First-principles data

Crystal, Symmetry, Case, measured, Functional, Remark, Result
Zn2Te3O8, C2/c, -, -, "a hybrid's calculation of manganese's light (HSE06 ΔSCF on r2SCAN+U's structure, scaled to measurement)", -, Mn²⁺ photoluminescence (PL) energy 1.67 eV
WO(SO4)2, P21/c, -, -, r2SCAN+rVV10, -, elongation of the Wulff polyhedron 1.39; Wulff shape flatness 3.36; dominant facet family's share of the equilibrium crystal shape (ECS) area 45 %; area-weighted mean surface energy from the Wulff construction 0.26 J/m2; E_f of a 5 nm nanoparticle -1.557 eV atom⁻¹
Ga₄SnSb₂Te, No. 121, -, -, r2SCAN, no self-trapped carrier was found, self-trapping energy of the hole polaron 0.00 eV
Co15B16Sb, Cm, -, -, r2SCAN, -, bulk modulus B 276 GPa
Lu₃C₂Sb, No. 194, (101̄2) facet, -, r2SCAN, -, E_vac − EF 3.46 eV
Hg₂ZnS₃ (mercury zinc sulfide), No. 36, -, -, r2SCAN, -, modulus of rigidity 20 GPa; E 55 GPa
GaSiSe₃, No. 162, -, -, r2SCAN+rVV10, -, formation energy per atom -0.52 eV atom⁻¹
Co₃Ni₅ intermetallic, No. 10, -, -, r2SCAN, -, mean atomic volume 10.6 Å³ per atom
SrCu4Al6, P-6m2, -, -, r2SCAN, -, net magnetization 0.00 μB/atom
Cu₂MgSiSeS₃, No. 31, (010) facet, -, r2SCAN, "on (010), C next to Cu, H to Cu and S", r2SCAN dissociative adsorption energy of CH₄ (adjacent fragments) 2.15 eV
alpha-Bi₂O₃, No. 14, Pb_Bi center, -, "r2SCAN, against HSE06's band edges", -, "position of the defect's donor level below E_CBM 2.35 eV; min(ET − EV, EC − ET) for the deepest defect level 1.02 eV; acceptor transition level of the dopant relative to the valence-band maximum 1.02 eV"
KMo₃Se₃ (potassium molybdenum selenide), No. 176, (101̄0) facet, -, RPBE, -, DFT-RPBE adsorption energy Ead of molecularly adsorbed CO₂ -0.15 eV
V₄Mo₃Al intermetallic, No. 123, -, -, r2SCAN, -, modulus of rigidity 70 GPa; E 189 GPa
MgNi₄Zn₈ intermetallic, No. 139, (100) facet, -, RPBE, -, energy of hydrogen adsorption with the revised Perdew–Burke–Ernzerhof (RPBE) functional -0.34 eV; DFT-RPBE CO adsorption energy -1.19 eV; RPBE adsorption energy difference ΔE_H − ΔE_CO 0.85 eV
CaNi3P2, C2/m, -, -, r2SCAN, -, elongation of the Wulff polyhedron 1.02; Wulff shape flatness 1.08; dominant facet family's share of the equilibrium crystal shape (ECS) area 39 %; area-weighted mean surface energy from the Wulff construction 1.267 J/m2; E_f of a 5 nm nanoparticle -0.687 eV atom⁻¹; equilibrium crystal shape (ECS) sphericity Ψ 0.92
Ho3SbO7, Cmcm, -, -, r2SCAN, -, ε_STH − ε_VBM 1.84 eV; self-trapping energy of the hole polaron 0.62 eV
LiSrAgSiS₄, No. 82, (211) facet, -, r2SCAN, -, E_surf 0.55 J/m2
CdI2-type TiTe₂, -, -, -, optB88-vdW, -, net magnetization 0.00 μB/atom
CeRuAsN, No. 129, (001) facet, -, RPBE, -, energy of hydrogen adsorption with the revised Perdew–Burke–Ernzerhof (RPBE) functional 0.81 eV; DFT-RPBE OH adsorption energy -1.52 eV; RPBE adsorption energy difference ΔE_H − ΔE_OH 2.32 eV
MgGeTeO₆, No. 102, -, -, HSE06, -, theoretical E_gap 3.17 eV
Ga₂BiSb (gallium bismuth antimonide), No. 122, -, -, r2SCAN+rVV10, -, formation energy per atom -0.10 eV atom⁻¹
Ga₁₆MoTe₇Se₃₂, No. 87, -, -, HSEsol, -, mean atomic volume 25.6 Å³ per atom
Ga₂AlAs₃ (gallium aluminum arsenide), No. 119, -, -, r2SCAN+rVV10, -, modulus of rigidity 47 GPa; E 116 GPa
La₂Th₂C₃ (lanthanum thorium carbide), No. 166, -, -, r2SCAN, -, net magnetization 0.00 μB/atom
Sn₂Te₅ (tin telluride), No. 12, (100) facet, -, r2SCAN+rVV10, -, EA (semi-local DFT) 4.31 eV; ionization energy (IE) calculated with a semilocal XC functional 4.49 eV
Cd₃Zn₂TeSe₄, No. 44, -, -, r2SCAN+rVV10, -, hydrogenic donor ionization energy ED 13.7 meV; hydrogenic donor radius 51.3 Å; ε_static (point-charge screening) 10.2
TaVW intermetallic, No. 129, (103) facet, -, r2SCAN, -, E_surf 2.83 J/m2
Tl₆SeS₂, No. 157, -, -, r2SCAN+rVV10, -, theoretical E_gap 1.24 eV
TaNiSi, Pnma, (101) surface, -, the study of adsorption in HSE06+D4 (starting from r2SCAN's structures), -, hydrogen adsorption energy E_ads at the HSE06-D4 level -1.167 eV
wurtzite GaAs, P63mc, -, "GaAs (zincblende, F-43m): electron mass = 0.068 m_e", r2SCAN+rVV10, -, electron DOS mass 0.09 m_e; density of states effective mass of holes mdh 0.86 m_e; smallest splitting between the lowest and next conduction bands near the conduction band minimum 0.01 eV; m*e along the lightest axis 0.08 m_e; heaviest principal electron mass 0.13 m_e; energy of the lowest opposite-spin conduction state above the conduction band minimum 0.00 eV
NbRh intermetallic, No. 123, (101) facet, -, RPBE, -, DFT-RPBE adsorption energy Ead of molecularly adsorbed N₂ -0.67 eV
TaP (tantalum phosphide), No. 109, (110) facet, -, r2SCAN, -, E_vac − EF 3.95 eV